Q: What does DFT-LDA give for Ca2BiTaO6 (I4/m) (pressure: 8 GPa)?
A: The lattice parameter along the a axis is 5.586 Å, the length of lattice vector c is 8.260 Å, the density ρ is 7.295 g cm⁻³, the mean nearest-neighbour distance is 2.064 Å, the shortest bond length from O to its first coordination sphere is 1.935 Å and the maximum distance from O to its first-shell neighbors is 1.953 Å.

Task: estimate the DFT-LDA result for AlSb (biaxial ε∥ = -4.5%, (001) plane) (remark: without LO-TO splitting).
Answer: highest phonon wavenumber at q = 0 (without LO–TO splitting) 339 cm-1
As measured, unstrained AlSb (F-43m) has a highest zone-centre phonon of 319 cm⁻¹ (infrared reststrahlen reflectivity).

Q: What does hybrid DFT (HSE06) give for BiSbTe3 (R3m) (biaxial ε∥ = -0.75%, (0001) plane)?
A: The theoretical electronic band gap is 0.36 eV.

Task: estimate the DFT (r2SCAN) result for rock-salt LiCl (Fm-3m).
Answer: me* 0.47 m_e

Q: What does DFT (PBE) give for Ni3Os (I4/mmm)?
A: The volume per atom is 11.7 A^3/atom.

Task: estimate the DFT (PBE) result for Y2In3AlN6 (Amm2).
Answer: theoretical electronic band gap 0.54 eV

Q: What does DFT (PBEsol) give for a sheet of Ge2SSe (-2% biaxial strain in its plane)?
A: The ionization energy is 4.06 eV.

Task: estimate the DFT (PBEsol) result for Ag3In3BiSb (Pmm2) (remark: doubtful: the k-mesh, or the interpolation on it, may be too coarse).
Answer: electronic DOS in a window of about ±0.2 eV centered on the Fermi energy 0.379 states/eV per atom